Calculated properties

Crystal, Symmetry, Case, Theory, Remark, Result, experiment
silicon(IV) oxide, P1, +1% biaxial strain in the (001) plane, non-SCC DFTB (tight binding), -, volume per atom 16 Å^3/atom, unstrained SiO2 (P1): volume = 14.74 Å³/atom (diffraction)
TlGaSSe, P-6m2, +3% uniaxial strain along [11-20], rVV10, -, c-axis lattice parameter 16.15 Å; density 5.816 g/cm^3; average nearest-neighbour interatomic distance 2.585 Å; shortest bond length from Ga to its first coordination sphere 2.444 Å; maximum first-shell bond length around gallium 2.500 Å; average transverse strain -0.873 %, -
Ga₂AlPAs₂, P3m1, +0.75% biaxial strain in the (11-20) plane, r2SCAN, -, volume per atom 22 Å^3/atom, -
ordered PbGe₀.₂₅Sn₀.₇₅, Cm, -, PBEsol, -, density 7.183 g/cm^3; average nearest-neighbour interatomic distance 2.799 Å; cell parameter a 15.56 Å; b lattice parameter 4.642 Å; c-axis lattice parameter 8.162 Å; conventional unit cell angle β 99.51 °, -
RuAl₂, I4/mmm, -, LDA, -, formation enthalpy -0.7 eV per atom, -
InAlPAs, P3m1, +1.5% uniaxial strain along [11-20], rSCAN, -, calculated E_g^dir 1.026 eV, -
ordered Sn₀.₅Si₀.₅O₂, Cmmm, -1% uniaxial strain along [100], GW (G₀W₀@LDA), -, calculated E_g^dir 3.946 eV, -
CuAu-ordered Al₀.₅Ga₀.₅As, P-4m2, +1.5% biaxial strain in the (110) plane, r2SCAN, -, volume per atom 23 Å^3/atom, -
Mg₆ZnO₇, R-3m, -, PBE, -, cell parameter a 3.014 Å; c-axis lattice parameter 51.63 Å; density 3.965 g/cm^3; average nearest-neighbour interatomic distance 2.125 Å; shortest bond length from Mg to its first coordination sphere 2.111 Å; maximum first-shell bond length around magnesium 2.129 Å, -
Ba₂TiSnO₆, Fm-3m, -, r2SCAN+rVV10, doubtful: it includes the strain energy of another functional's geometry, formation enthalpy -3.0 eV per atom, -
YNbO4, P2/c, started as P2/c, PBEsol, doubtful: it includes the strain energy of another functional's geometry, formation enthalpy -3.3 eV per atom, -
PbHgAsBr, R3m, -, PET-OMAD-S (machine-learned potential), -, formation enthalpy -0.1 eV per atom, -
AlB2-type tantalum diboride, P6/mmm, -, PBE, -, density 12.18 g/cm^3; average nearest-neighbour interatomic distance 2.006 Å; cell parameter a 3.097 Å; c-axis lattice parameter 3.326 Å; mean distance d_avg of the 12 nearest atoms from the Ta site 2.442 Å, "density = 12.54 g/cm³, a = 3.085 Å (hexagonal)"
ordered W₀.₅Mo₀.₅O₃, P4mm, at 4.5 GPa, PBE, -, cell parameter a 5.303 Å; density 5.598 g/cm^3; average nearest-neighbour interatomic distance 1.818 Å; maximum first-shell bond length around tungsten 1.901 Å; volumetric change -3.521 %, -
ordered Ge₀.₅Si₀.₅O₂, Cmmm, +1% biaxial strain in the (001) plane, HSE03, -, calculated E_g^dir 4.537 eV, -
ordered Zr₀.₅Ti₀.₅S₂, P-3m1, -, LDA, -, volume per atom 19 Å^3/atom, -
cubic zinc telluride, -, -, PBE, doubtful, average electronic part of the relative permittivity 9.125, electronic permittivity = 7.28 (300 K)
InGa3O6, R3, -, PBEsol, -, volume per atom 10 Å^3/atom, -
germanium(IV) oxide, I4₁/amd, -, LDA, without LO-TO splitting, top zone-centre optical mode 819 cm-1, "GeO2 (rutile, P42/mnm): highest zone-centre phonon = 870 cm⁻¹ (B2g Raman)"
Ta₃VS₁₀, P-4, -, PET-MAD-S 1.6 (machine-learned potential), -, compression modulus 31 GPa, -
BaAlSiH, P3m1, -, HSE06@PBE, -, calculated bandgap 1.1 eV, -
Ca₃CdCu₂O₆, P2/m, -, PBE, -, cell parameter a 5.073 Å; b lattice parameter 4.064 Å; c-axis lattice parameter 7.574 Å; density 4.875 g/cm^3; average nearest-neighbour interatomic distance 2.073 Å; conventional unit cell angle β 96.19 °, -
KBa₄Bi₃O, I4/mcm, -, SevenNet-0 (machine-learned potential), -, formation enthalpy -1.3 eV per atom, -
elemental silicon, C2/m, +3.6% uniaxial strain along [100], Tersoff (force field), without LO-TO splitting, top zone-centre optical mode 606 cm-1, unstrained Si (Fd-3m): highest zone-centre phonon = 520 cm⁻¹ (Raman scattering)